Simulation summary

intermetallic CaNb2Ir2 (I4/mmm) by HSE06 → theoretical E_gap 0.00 eV
Ti5Mo3 (Im-3m) by r²SCAN+rVV10 → theoretical E_gap 0.00 eV [measured: Ti0.625Mo0.375 (alloy, bcc, Im-3m): band gap = 0 eV (a metal, no gap)]
intermetallic V4FeW3 (Im-3m) by PBEsol+SOC → theoretical E_gap 0.00 eV
CaSi2 (P6/mmm), on the lattice of BaSi2 by HSE06 → theoretical E_gap 0.00 eV [measured: unstrained CaSi2 (Cc type, tetragonal): band gap = 0 eV (a metal, no gap)]
AuIn2AsTe2 (I-4m2) by BEEF-vdW → theoretical E_gap 0.00 eV
CuBiOTe (P4/nmm), +1.5% uniaxial strain along [100] by rev-vdW-DF2 → theoretical E_gap 0.00 eV [measured: unstrained CuBiOTe (P4/nmm): band gap = 0.4 eV (optical measurement)]
ScAuO3 (scandium gold oxide) (Cmmm) by HSE06 → theoretical E_gap 2.17 eV
WRu3Si4 (tungsten ruthenium silicide) (R3), +2.25% shear strain between [11-20] and [1-100] by optB88-vdW → theoretical E_gap 0.00 eV
SrLaI5 (strontium lanthanum iodide) (C2/c) by B3LYP → theoretical E_gap 3.64 eV
ordered Sn0.1Ge0.1Si0.8 (Cm) by HSE06 → theoretical E_gap 0.90 eV
ordered AgInSe0.5S1.5 (Pm) by LDA → theoretical E_gap 0.00 eV
LuCo2B2 (lutetium cobalt boride) (Fddd) by HSE12s → theoretical E_gap 0.00 eV
Sr4Te3 (R-3m) by r²SCAN+rVV10 → theoretical E_gap 0.00 eV
NBrCl (P-1), +2.4% biaxial strain in the (100) plane by ωB97X → theoretical E_gap 8.16 eV
intermetallic Sr2CuAl (R3m), on the lattice of Sr2PtAl by HISS+SOC → theoretical E_gap 0.00 eV
intermetallic SrAuGa2Sn (Imm2) by MGGAC → theoretical E_gap 0.00 eV
Li6PO5I (F-43m) by LDA → theoretical E_gap 5.26 eV
Y2PbSnO6 (yttrium lead tin oxide) (R-3) by M06-SX → theoretical E_gap 4.55 eV
intermetallic AlPd3 (R-3m) by HSE06 → theoretical E_gap 0.00 eV
SnCdSeTe (Pmc2_1) by HSEsol → theoretical E_gap 0.00 eV
intermetallic Ti4MoCu3 (P4mm) by HSE06 → theoretical E_gap 0.00 eV
ordered Mg0.25Cd0.25Zn0.5Te0.25Se0.75 (Cm) by HSE06 → theoretical E_gap 2.17 eV
La3ScO (lanthanum scandium oxide) (Pm-3m) by HSE06 → theoretical E_gap 0.00 eV
ordered Mg0.5Zn0.5Ga2O4 (R3m) by DD-r²SCANH → theoretical E_gap 5.31 eV [measured: Mg0.5Zn0.5Ga2O4 (alloy, spinel, Fd-3m): band gap = 4.75 eV (single crystal)]
Si3C (P-4m2), +1.6% biaxial strain in the (001) plane by vdW-DF3-opt2 → theoretical E_gap 0.00 eV
HfSiO4 (I4_1/amd) by LDA → theoretical E_gap 5.42 eV [measured: HfSiO4 (amorphous): band gap = 6.0 eV]
Ge3Pb3C2 (Cm) by BLYP (remark: doubtful: it relaxed to a cell whose proportions differ from the given one's by over 8%) → theoretical E_gap 0.00 eV
intermetallic YV2Ga2 (I4/mmm) by GAM → theoretical E_gap 0.00 eV
TaGaP (tantalum gallium phosphide) (P4/nmm) by HSE03 → theoretical E_gap 0.00 eV
K3P (potassium phosphide) (P6_3/mmc) by LDA (remark: doubtful: the gap is so narrow that the bands may be crossed or inverted) → theoretical E_gap 0.12 eV
intermetallic Pd2CuIn (I4/mmm) by PBEsol+DMFT → theoretical E_gap 0.00 eV
SiSTe (P21/c) by DD-r²SCANH → theoretical E_gap 3.12 eV